Computed values

| Formula | Space group | Theory | Remark | Cell volume per atom [Å3/atom] | experiment |
|---|---|---|---|---|---|
| SrRhCoSn2 | P4/nmm, no. 129 | DFT (PBEsol) | - | 21 | - |
| SrCuInSe3 | P21/m | DFT (PBEsol) | - | 24 | - |
| In2GaSb3 | C2/m | DFT (PBEsol) | - | 26 | - |
| NiAsS | Pca21, no. 29 | MACE-MPA-0 (machine-learned potential) | - | 15 | NiAsS (P213): volume 15.28 Å³/atom (diffraction) |
| Ba3LaRuZnO8 | Amm2, no. 38 | SevenNet-0 (machine-learned potential) | - | 16 | - |
| CdSn5Te5S | Cm | r2SCAN meta-GGA | - | 31 | - |
| Zr5Ru4Ni | P4/mmm, no. 123 | DFT (PBEsol) | - | 17 | - |
| Sc4FeRh3 | I4/mmm | PET-OMat-S (machine-learned potential) | - | 16 | - |
| Ti6Ga2As | P-62m, no. 189 | DFT (PBEsol) | - | 16 | - |
| Ga2AlN2P | Imm2 | DFT (PBEsol) | - | 14 | - |
| Hf2Si | P-62m, no. 189 | DFT (PBEsol) | - | 18 | - |
| Ni2HfSi | Pmma, no. 51 | SevenNet-l3i5 (machine-learned potential) | - | 14 | - |
| ordered Si0.5Sn0.5 | C2, no. 5 | HSE06 hybrid DFT | - | 27 | - |
| PdGeS4 | P2/m, no. 10 | r²SCAN+D3(BJ) | - | 19 | - |
| Cs2RuF2I4 | I4/mmm, no. 139 | HSE06 hybrid DFT | - | 41 | - |
| HfU3N4 | Pm-3m, no. 221 | r2SCAN meta-GGA | doubtful | 14 | - |
| ZrNbIr10 | C2/m, no. 12 | r²SCAN+rVV10 | - | 15 | - |
| WTiSiC3 | P3m1, no. 156 | PET-OMat-S (machine-learned potential) | - | 12 | - |
| Mg2Zn3CdSe4Te2 | Cm, no. 8 | DFT-LDA | - | 26 | - |
| NaLi2Nb3Rh3In3 | Imm2, no. 44 | r2SCAN meta-GGA | - | 16 | - |
| Ta6Zn7 | R-3m | DFT (PBEsol) | - | 15 | - |
| Hf6TiMoC6N2 | Imm2 | DFT (PBEsol) | - | 11 | - |
| Ag2ZnSiO4 | Pc, no. 7 | SevenNet-0 (machine-learned potential) | - | 14 | volume 12.98 Å³/atom (diffraction) |
| Zr4Ta4Rh | I4/mmm | PET-OMat-S (machine-learned potential) | - | 19 | - |